formula & case & theory & computed E_gap [eV] & observed \\
\hline
monoclinic zirconia & +3% biaxial (001) strain at constant perpendicular cell length & r2SCAN & 4.1 & unstrained ZrO2 (P21/c): band gap = 5.5 eV \\